How well do first-principles methods describe C16H10O4S10 (P-1)?

Volume
- calculated, PET-MAD-S 1.6+D3(BJ) (machine-learned potential): 13.08 Å³/atom
- calculated, rVV10: 13.22 Å³/atom
- calculated, HSE06+D3(BJ): 13.21 Å³/atom
- calculated, r²SCAN+D3(BJ): 13.27 Å³/atom
- calculated, rev-vdW-DF2: 13.31 Å³/atom
- calculated, r²SCAN+D3(BJ)-ATM: 13.43 Å³/atom
- lab: 13.41 Å³/atom (110 K, diffraction)